{"formula": "YTi₂Al₄", "sg": "I4/mmm, tetragonal", "xc": "TPSS", "mean atomic volume [A^3/atom]": 18}
{"formula": "LiYPdGe", "sg": "F4̄3m, cubic", "xc": "PBEsol", "remark": "doubtful", "orientationally averaged electronic relative permittivity ε_r,∞": 21.43, "orientation-averaged phonon thermal conductivity at 300 K [W/mK]": 2.766, "mean phonon thermal conductivity κ_ph at 300 K, excluding phonon-isotope scattering [W/mK]": 2.822, "isotropically averaged refractive index n(λ → ∞)": 4.630}
{"formula": "LaPdCuZn", "sg": "R3m, rhombohedral", "case": "(112̄0) biaxial strain, ε = -2.4%", "xc": "r2SCAN+D3(BJ)-ATM+SOC", "mean atomic volume [A^3/atom]": 19}
{"formula": "Ba₄P₂ClBr", "sg": "P2/m, monoclinic", "xc": "r2SCAN+D3(BJ)-ATM", "calculated direct band gap [eV]": 1.419}
{"formula": "Ga₂AlP₂N", "sg": "Cm, monoclinic", "xc": "PET-OMAD-S (machine-learned potential)", "incompressibility [GPa]": 101}
{"formula": "delafossite AgInO2", "sg": "R-3m", "case": "+2.4% uniaxial strain along [1-100], other dimensions held", "xc": "HSE06", "remark": "without LO-TO splitting", "highest optical phonon frequency at Γ [cm-1]": 600, "experiment": "unstrained AgInO2 (3-layer polytype, R-3m): highest zone-centre phonon = 614 cm⁻¹ (powder, Raman)"}
{"formula": "MgZn2Se3", "sg": "P-4m2", "xc": "r²SCAN", "lowest zone-center optical phonon frequency (negative if imaginary) [cm-1]": 44.24, "orientation-averaged phonon thermal conductivity at 300 K [W/mK]": 12.56, "300 K lattice thermal conductivity (LTC) transverse to the c axis [W/mK]": 14.10, "lattice thermal conductivity in the c direction at 300 K [W/mK]": 9.472, "mean phonon thermal conductivity κ_ph at 300 K, excluding phonon-isotope scattering [W/mK]": 13.24, "experiment": "MgZn2Se3 (alloy, P63mc): thermal conductivity = 2.287 W/(m K) (295 K, photopyroelectric calorimetry)"}
{"formula": "B20 PtAl", "sg": "P2₁3, cubic", "case": "uniaxially strained by +1.2% along [111]", "xc": "r²SCAN", "cell parameter a [Å]": 4.886, "density [g/cc]": 12.65, "mean NN distance [Å]": 2.601, "minimum distance from Pt to its nearest neighbors [Å]": 2.598, "largest Pt–ligand distance in the first coordination shell [Å]": 2.654, "average lateral strain [%]": -0.380, "experiment": "unstrained PtAl (P213): density = 12.8 g/cm³ (X-ray); unstrained PtAl (cubic chiral B20 (FeSi type), P213): a = 4.864 Å (300 K, powder XRD)"}
{"formula": "TaTiRu₆", "sg": "P4/mmm, tetragonal", "xc": "PBEsol", "C33 [GPa]": 391.2, "C44 [GPa]": 162.0, "Poisson's ratio (Voigt–Reuss–Hill average)": 0.315, "polycrystalline P-wave velocity [km/s]": 6.049, "polycrystalline transverse sound velocity [km/s]": 3.143, "Debye characteristic temperature from elastic data [K]": 434.0}
{"formula": "InCu2Sb", "sg": "Pmmm", "xc": "r²SCAN", "calculated band gap E_g [eV]": 0.0}
{"formula": "TiTa₂Mo", "sg": "P4/mmm, tetragonal", "xc": "N12", "C44 [GPa]": -10.29}
{"formula": "Ca2Al3SnGe4", "sg": "Cm", "xc": "PET-MAD-S 1.6 (machine-learned potential)", "arithmetic mean of the Voigt and Reuss shear moduli [GPa]": 26.97, "Hill Young's modulus E_H [GPa]": 69.35, "maximum phonon frequency at Γ (simulation cell) [cm-1]": 316.5, "Poisson's ratio (Voigt–Reuss–Hill average)": 0.286, "polycrystalline P-wave velocity [km/s]": 4.647, "polycrystalline transverse sound velocity [km/s]": 2.545}